DFT results

formula  symmetry  experimental value  theory  remark  theoretical bandgap energy [eV]
NaBa2AmO6  Fm-3m  -  hybrid DFT (HSE06)  -  3.78
cubic AlV4S8  F-43m  -  hybrid DFT (HSE06)  -  0.24
rhombohedral MgSnO3  R3c  MgSnO3 (phase not stated): optical gap 3.38 eV (film, direct allowed, spray-deposited from 1:1 Mg:Sn solution, annealed at 500 C, Tauc plot)  hybrid DFT (HSE06)  -  4.14
RaIrF6  R-3m  -  hybrid DFT (HSE06)  -  2.14
monoclinic Ba2YV3O11  P2_1/c  -  DFT (r2SCAN)  -  3.86
FeSi-type RuSi  P213  band gap 0.26 eV (electrical transport)  GW (G0W0@HSE06)  -  0.60
hexagonal BaPtO3  P6_3mc  -  hybrid DFT (HSE06)  -  3.73
monoclinic Rb3Pa2PuTe6  C2/m  -  r²SCAN+rVV10  -  0.00
monoclinic Cu3TeS2  C2/m  -  hybrid DFT (HSE06)  -  0.00
rhombohedral Ge4Te3Se  R3m  -  GW (G0W0@r²SCAN)  -  0.52
orthorhombic LaAuAs2  Pnma  -  DFT (r2SCAN)  -  0.00
orthorhombic Co2Ni3Ir  Cmmm  -  DFT (r2SCAN)  -  0.00
LiAgMgF4  Imma  -  DFT (r2SCAN)  -  2.78
cubic FrCl  Pm-3m  -  hybrid DFT (HSE06)  -  5.94
monoclinic Rb2Nd2PaSe6  C2/m  -  hybrid DFT (HSE06)  4f levels left out  2.04
orthorhombic CaBiO2I  Cmcm  -  hybrid DFT (HSE06)  -  3.77